Calculated properties

| crystal | symmetry | case | method | remark | result | experiment |
|---|---|---|---|---|---|---|
| Si2CGe(11-20) surface | P3m1, #156 | 3.4-Å-thick slab | GGA-PBEsol | - | mean distance to the nearest neighbour 1.990 Å; distance between the film's outermost nuclei 2.896 Å; shortest distance between two atoms 1.759 Å | - |
| ordered Hf0.5Ti0.5O2(100) surface | C2/m, #12 | 15.0-Å-thick slab | PW91 | - | electron affinity 4.12 eV | - |
| 3C-silver | - | - | GGA-PBE | - | density of states within about 0.4 eV of the Fermi level 0.301 states/eV per atom; Drude plasma energy (mean over directions) 8.988 eV; resistivity times mean free path, ρλ (mean over directions) 8.667 10⁻¹⁶ Ω m² | plasma energy = 9.17 eV (Drude fit to measured dielectric function) |
| Na5C3N6 | Im-3m | neutral Na vacancy (site 2 of 2), 28-atom cell, from the pure elements | RPBE | doubtful: it includes the strain energy of another functional's geometry | defect formation energy 3.09 eV | - |
| Mo2VS4Se2 | Cm | - | PBE+D3(BJ) | - | mean spacing of the layers 5.942 Å | - |
| TiO2(B) | C2/m | (100) surface, 11.7 Å film | GGA-PBE | - | mean distance to the nearest neighbour 1.850 Å; distance between the film's outermost nuclei 10.17 Å; shortest distance between two atoms 1.732 Å | - |
| TaNbO5 | P21/m | (010) surface, 7.7 Å film | GGA-PBE | - | electron affinity 4.01 eV | - |
| ZnFe5O8 | F-43m, #216 | - | GGA-PBEsol | doubtful | density of states within about 0.4 eV of the Fermi level 0.611 states/eV per atom | - |
| stishovite (SiO2) | P42/mnm | (110) surface, 11.9 Å film | PBE+D3(BJ) | - | electron affinity 3.91 eV | SiO2 (amorphous): electron affinity = 0.9 eV (300 K, approximate) |
| rock-salt barium selenide(110) surface | Fm-3m, #225 | 6.9-Å-thick slab | SCAN | - | electron affinity 2.23 eV | BaSe (cubic, Fm-3m): electron affinity = 0.95 eV (298 K) |
| Nb2TaN3 | P-6m2, #187 | molybdenum-on-tantalum substitution, 1/4 substitution | GGA-PBEsol | - | lattice constant a 2.926 Å; lattice constant c 8.561 Å; mean distance from the doped site to its 6 nearest neighbours 2.197 Å; change in volume per atom -0.658 % | - |
| ordered TiSi0.5Ge0.5(100) surface | C2/m, #12 | 8.7-Å-thick slab | LDA | - | calculated band gap 0.00 eV | - |
| 1T-SnSSe | - | free-standing 2D crystal, 5-layer | PBE+D3(BJ) | - | calculated band gap 0.28 eV | SnSSe (alloy, P-3m1): band gap = 1.59 eV (nanostructure, diffuse reflectance) |
| TaSiC2 | P6_3mc, #186 | neutral vacancy on the tantalum sublattice, 32-atom supercell, elemental reference states | GGA-PBE | doubtful: it includes the strain energy of another functional's geometry | defect formation energy 3.30 eV | - |
| Sn2TiSe6 | - | free-standing 2D crystal | GGA-PBEsol | - | calculated gap between filled and empty levels 0.000 eV | - |
| Zn3In2S6 | P3m1 | Cu substituting for Zn (site 3 of 3), 1 in 9 | rev-vdW-DF2 | - | calculated gap between filled and empty levels 0.000 eV | - |
| Ga2InScO6 | R3, #146 | - | GGA-PBE | - | elastic constant C44 60.68 GPa; highest zone-centre vibration of the computed cell 610.7 cm⁻¹; energy of mixing from ScIn3O6 and ScGa3O6 in the R3 structure 10.21 meV/atom; Poisson's ratio (Hill average) 0.314; longitudinal speed of sound in a polycrystal 6.614 km/s; transverse speed of sound in a polycrystal 3.444 km/s | - |
| 2H-tungsten ditelluride | - | free-standing 2D crystal, 4-layer | r²SCAN+rVV10 | - | electron affinity 3.76 eV | - |
| palladium monosilicide(001) surface | P2_13, #198 | 7.3-Å-thick slab | GGA-PBE | - | work function 4.54 eV | - |
| AuW | Pm-3m, #221 | - | PET-OMat-S (machine-learned potential) | - | energy of mixing from W and Au in the Im-3m structure 797.7 meV/atom | - |
| ordered Hf0.5Zr0.5SiO4 | I-4m2, #119 | aluminum-on-silicon substitution (site 2 of 2), 1/6 substitution | GGA-PBEsol | doubtful | net spin moment of the cell 0.090 μB; largest spin moment on one atom 0.008 μB | - |
| ordered Si0.5Ge0.5(001) surface | Pmma, #51 | H-passivated thin film, t = 22.4 Å | HSE06@PBE | - | ionization potential 4.85 eV | - |
| PbLi2GeS4 | I-42m, #121 | - | r²SCAN | - | lattice constant a 6.518 Å; lattice constant c 7.864 Å; density 4.194 g/cm³; mean distance to the nearest neighbour 2.382 Å; shortest distance between two atoms 2.216 Å | a = 6.522, c = 7.76 Å, density = 4.244 g/cm³ (tetragonal, 173 K, calculated from X-ray cell) |
| antifluorite magnesium germanide(311) surface | Fm-3m, #225 | 13.4-Å-thick slab | HSEsol | - | work function 3.98 eV | - |